Compound  Symmetry  Case  Functional  Remark  Highest Γ-point phonon frequency [cm-1]  measured
BaCaS₂  R3̄m  biaxially strained by +1.6% in the (0001) plane, cell otherwise fixed  PBEsol  without LO-TO splitting  235  -
4H-Ge  P63/mmc  -2.4% uniaxial strain along [11-20], other dimensions held  GFN1-xTB (tight binding)  without LO-TO splitting  243  unstrained Ge (diamond, Fd-3m): highest zone-centre phonon 300.6 cm⁻¹ (Raman)
O₆PbSn₂Sr  Imm2  -  PBEsol  without LO-TO splitting  716  -
HfTiNbIn  P4mm  -  r2SCAN  without LO-TO splitting  245  -
L12 Pd₃Pt  -  -1% (001) biaxial strain  EAM (force field)  without LO-TO splitting  214  -
Cu₂Ir₂Rh  C2/m  -  PBEsol  doubtful: it relaxed to a cell whose proportions differ from the given one's by over 8%; without LO-TO splitting  268  -
Al₂NiSrZn  I4mm  same cell size and shape as SrPtZnAl₂  PET-OMat-S (machine-learned potential)  without LO-TO splitting  260  -
IrLiNiZr  F4̄3m  -  SevenNet-l3i5 (machine-learned potential)  without LO-TO splitting  420  -
AgCdCuS₂SnTe₂  C2  -  PET-OMat-S (machine-learned potential)  without LO-TO splitting  274  -
B11 CuTi  -  +1.2% (100) biaxial strain  PET-OMAD-S (machine-learned potential)  without LO-TO splitting  299  -
monoclinic O₃Y₂  -  shear strain of +3.38% between the [100] and [010] directions  r2SCAN  without LO-TO splitting  613  unstrained O3Y2 (Ia-3): highest zone-centre phonon 592 cm⁻¹ (powder, Raman)
NiTa₂  Fmmm  -  HSEsol  without LO-TO splitting  227  -
Nb3B4  Immm  -  PBEsol  without LO-TO splitting  759  -
Pt2Si  Immm  on the lattice of Cu2Si  r2SCAN  without LO-TO splitting  362  -
AuPd₄  Immm  +1.5% (010) biaxial strain  PBEsol  without LO-TO splitting  209  -
Al₂CoNi₃  P2/m  -  SevenNet-l3i5 (machine-learned potential)  without LO-TO splitting  352  -